Simulation summary

Within optPBE-vdW, rubidium chromium fluoride (RbCrF₆) (R-3) (-3.6% isotropic strain within the (0001) plane) (remark: without LO-TO splitting) is found to have a maximum zone-center phonon frequency (no LO-TO splitting) of 639 cm-1.

Within PET-OMAD-S (machine-learned potential), Al₄NP₃ (Amm2) (remark: without LO-TO splitting) is found to have a maximum zone-center phonon frequency (no LO-TO splitting) of 551 cm-1.

Within r2SCAN+rVV10, SnGe₂Sb₂Te₆ (R3m) (4 GPa) (remark: without LO-TO splitting) is found to have a maximum zone-center phonon frequency (no LO-TO splitting) of 194 cm-1.

Within DFT-PBEsol, ZrWNb2 (Fm-3m) (remark: without LO-TO splitting) is found to have a maximum zone-center phonon frequency (no LO-TO splitting) of 211 cm-1.

chalcopyrite InGaP₂ was studied in DFT (r2SCAN) (remark: without LO-TO splitting), where its maximum zone-center phonon frequency (no LO-TO splitting) equals 372 cm-1. Measurements on InGaP2 (alloy, F-43m) find a highest zone-centre phonon of 372 cm⁻¹ (infrared transmission).

Within DFT-PBEsol, YSc2AlN4 (R-3m) (at 9 GPa) (remark: without LO-TO splitting) is found to have a maximum zone-center phonon frequency (no LO-TO splitting) of 692 cm-1.

Within DFT (r2SCAN), magnesium mercury zinc telluride (Mg₃HgZn₄Te₈) (P3m1) (remark: without LO-TO splitting) is found to have a maximum zone-center phonon frequency (no LO-TO splitting) of 288 cm-1.

Within DFT-PBEsol, Pb5SnTe6 (C2/m) (remark: without LO-TO splitting) is found to have a maximum zone-center phonon frequency (no LO-TO splitting) of 107 cm-1.

tetragonal zircon bismuth vanadium tetraoxide (I4₁/amd) (uniaxial strain ∥ [001]: +1.5%) was studied in DFT-PBEsol (remark: without LO-TO splitting), where its maximum zone-center phonon frequency (no LO-TO splitting) equals 858 cm-1. In experiments on unstrained BiVO4 (I41/amd), the highest zone-centre phonon is 858 cm⁻¹ (Raman).

K₅AuO₂Se (P4/mmm) was studied in DFT-PBEsol (remark: without LO-TO splitting), where its maximum zone-center phonon frequency (no LO-TO splitting) equals 605 cm-1.

potassium strontium mercury antimonide (KSrHgSb) (F-43m) was studied in PET-MAD-S 1.6 (machine-learned potential) (remark: without LO-TO splitting), where its maximum zone-center phonon frequency (no LO-TO splitting) equals 137 cm-1.

calcium indium phosphide (CaIn₂P₂) (R-3m) was studied in DFT-PBEsol (remark: without LO-TO splitting), where its maximum zone-center phonon frequency (no LO-TO splitting) equals 278 cm-1.

Within optB88-vdW, NiAs-type IrSn (P63/mmc) (+1% biaxial strain in the (11-20) plane) (remark: without LO-TO splitting) is found to have a maximum zone-center phonon frequency (no LO-TO splitting) of 164 cm-1.

the Ru-Rh-Pt compound RuRh₂Pt (I-4m2) was studied in DFT-PBEsol (remark: without LO-TO splitting), where its maximum zone-center phonon frequency (no LO-TO splitting) equals 222 cm-1.

Within DFT-PBEsol, CdBe₄SSe₄ (I-4m2) (remark: without LO-TO splitting) is found to have a maximum zone-center phonon frequency (no LO-TO splitting) of 586 cm-1.

Ag₂InGaSeTe₃ (P1) was studied in DFT-PBEsol (remark: without LO-TO splitting), where its maximum zone-center phonon frequency (no LO-TO splitting) equals 217 cm-1.

Within DFT-PBEsol, the La-Pd-Cu compound La₂PdCu (Fm-3m) (remark: without LO-TO splitting) is found to have a maximum zone-center phonon frequency (no LO-TO splitting) of 106 cm-1.

Within DFT (r2SCAN), zinc-blende CdS (F-43m) (remark: without LO-TO splitting) is found to have a maximum zone-center phonon frequency (no LO-TO splitting) of 230 cm-1. In experiments on CdS (F-43m), the highest zone-centre phonon is 246 cm⁻¹ (film, 4.1 nm, 100 K, in situ resonant Raman).

barium scandium oxide (Ba₂ScO₃) (Immm) (uniaxial strain ∥ [001]: +1.5%) was studied in DFT (r2SCAN) (remark: without LO-TO splitting), where its maximum zone-center phonon frequency (no LO-TO splitting) equals 453 cm-1.

ε-dititanium nitride (P4₂/mnm) (-3% isotropic strain within the (110) plane) was studied in GFN1-xTB (tight binding) (remark: without LO-TO splitting), where its maximum zone-center phonon frequency (no LO-TO splitting) equals 416 cm-1.

TaNbWMo (I4/mmm) (-1% biaxial strain in the (001) plane) was studied in hybrid DFT (HSE06) (remark: without LO-TO splitting), where its maximum zone-center phonon frequency (no LO-TO splitting) equals 262 cm-1.

Within DFT-PBEsol, magnesium platinum silver germanide (Mg₄PtAgGe₂) (P-6m2) (remark: without LO-TO splitting) is found to have a maximum zone-center phonon frequency (no LO-TO splitting) of 312 cm-1.

the Ta-Co-Ni compound TaCo₂Ni (P4/mmm) was studied in DFT-PBEsol (remark: without LO-TO splitting), where its maximum zone-center phonon frequency (no LO-TO splitting) equals 271 cm-1.

scandium hafnium selenide (Sc₂HfSe₄) (Cmmm) was studied in DFT-PBEsol (remark: without LO-TO splitting), where its maximum zone-center phonon frequency (no LO-TO splitting) equals 274 cm-1.